* tetragonal CuGeO₂ (P4/nmm): rev-vdW-DF2 atomic volume 13.4 Å3/atom
* trigonal Te (P3221), -1.6% uniaxial strain along [1-100]: PBEsol atomic volume 31.8 Å3/atom [lab value: unstrained Te (P3121): volume 34.00 Å³/atom (diffraction)]
* triclinic CuCo₂As₂O₈ (P1): PBE+U atomic volume 12.7 Å3/atom
* orthorhombic lithium nickel orthosilicate (Fmm2): PBEsol atomic volume 10.0 Å3/atom
* rhombohedral Ag₃Au₃Sn₂ (R3m): PBEsol atomic volume 18.5 Å3/atom
* monoclinic LiCoF₄ (P2₁/c), ε_[100] = -1%, uniaxial: PBE (remark: not the ground state) atomic volume 11.2 Å3/atom [lab value: unstrained LiCoF4 (P21/c): volume 10.65 Å³/atom (diffraction)]
* cubic CaSrTiZrO₆ (F4̄3m): PBEsol atomic volume 12.7 Å3/atom
* Sn4Ge9Si3 (P3m1): PET-OMAD-S (machine-learned potential) atomic volume 25.0 Å3/atom
* orthorhombic TiTa₃NbC₅ (Imm2), ε_[001] = +0.75%, uniaxial: PET-OMAD-S (machine-learned potential) atomic volume 10.8 Å3/atom
* tetragonal C₂SiN₄ (I4̄2d): PBEsol atomic volume 6.9 Å3/atom
* hexagonal MoSSe (P6₃mc), ε_[11̄00] = +1.6%, uniaxial: LDA atomic volume 18.2 Å3/atom
* rhombohedral ordered Cd₀.₅Zn₀.₅Se (R3m): PBEsol atomic volume 25.2 Å3/atom